Computed values

| crystal | space group | case | method | remark | result | expt. |
|---|---|---|---|---|---|---|
| ordered LiTa0.5Nb0.5O3 | R-3 | - | WC | - | volume 10.7 A^3/atom | - |
| KB2C6 | Amm2 | +1.5% uniaxial strain along [010], other dimensions held | SevenNet-0 (machine-learned potential) | - | elastic strain energy 3.748 meV/atom; longitudinal stress in uniaxial tension (+) or compression (−) 5.660 GPa | - |
| LiMnSeTe | Cm | +3% uniaxial strain along [100], other dimensions held | DFT-PBEsol | doubtful | elastic strain energy 4.116 meV/atom | - |
| Ti3VSi8 | C222 | - | DFT (LDA) | - | volume 13.2 A^3/atom | - |
| cesium hexabromoselenate | Fm-3m | +1% biaxial strain in the (001) plane | DFT-PBEsol | - | frequency of the lowest Γ-point optical mode (negative values denote imaginary frequencies) 34.88 cm-1; average ε∞ 4.429; directionally averaged long-wavelength refractive index 2.104; double refraction (ne − no) 0.006 | - |
| CaMgAsI | Pmm2 | +3% biaxial strain in the (001) plane, other dimensions held | GW (G₀W₀@PBE) | - | theoretical bandgap energy 1.93 eV | - |
| ZrGeSi4N8 | Pm | - | DFT-PBE | - | volume 12.0 A^3/atom | - |
| tin(IV) sulfide | - | two-dimensional crystal, +3% biaxial strain in its plane | DFT-PBEsol | - | mean NN distance 2.599 Å; thickness between the outermost atoms 2.870 Å; shortest Sn–X distance (X in the first shell) 2.599 Å; maximum first-shell Sn–neighbour separation r_max 2.599 Å | - |
| MoAsBr | R3m | - | PET-MAD-S 1.6+D3(BJ) (machine-learned potential) | - | ΔHf -0.36 eV/atom | - |
| NiAs-type SnCu | - | - | r2SCAN+D3(BJ) | - | volume 18.3 A^3/atom | volume 19.33 Å³/atom (diffraction) |
| Y2Ge2Te5 | P-3m1 | - | rVV10 | - | elastic stiffness c13 19.78 GPa; elastic stiffness c33 51.97 GPa; elastic stiffness c44 15.88 GPa | - |
| Pb2SnTiO6 | Pmm2 | +6.75% shear strain between [100] and [010] | PET-OMat-S (machine-learned potential) | - | elastic strain energy 16.30 meV/atom; shear stress σs 5.218 GPa | - |
| CoPtCu | I4mm | - | EAM (force field) | without LO-TO splitting | highest-frequency Γ mode without LO–TO splitting 260 cm-1 | - |
| Co2NiAl | C2/m | - | DFT-PBE | doubtful: it includes the strain energy of another functional's geometry | ΔHf -0.17 eV/atom | - |
| CsMoF3 | Pm-3m | - | DFT-PBEsol | - | ΔHf -1.86 eV/atom | - |
| SnSSe | R3m | - | HSE06@PBE | - | theoretical bandgap energy 1.24 eV | SnSSe (alloy, P-3m1): band gap 1.59 eV (nanostructure, diffuse reflectance) |
| ordered Ge0.2Si0.8C | Cm | at 12 GPa | HSE06@PBE | - | theoretical min. direct gap 2.911 eV | - |
| Na2MoO3 | C2/m | - | DFT-r2SCAN | - | volume 11.1 A^3/atom | - |
| MoSb2 | Pnnm | - | DFT-PBE | - | volume 23.9 A^3/atom | - |
| Ag2PdSn | P3m1 | - | DFT-r2SCAN | - | volume 18.6 A^3/atom | - |
| Sc5AlN6 | P31m | - | DFT-PBE | - | electron effective mass m* 0.48 m₀ | - |
| Cu2AsCl | P3m1 | - | MACE-MPA-0 (machine-learned potential) | without LO-TO splitting | highest-frequency Γ mode without LO–TO splitting 240 cm-1 | - |
| zinc-blende germanium carbide | F-43m | -1.5% biaxial strain in the (110) plane | HSE06@PBE | - | theoretical min. direct gap 4.751 eV | - |
| KGe3P3 | Pmc21 | - | SevenNet-l3i5 (machine-learned potential) | - | ΔHf -0.23 eV/atom | - |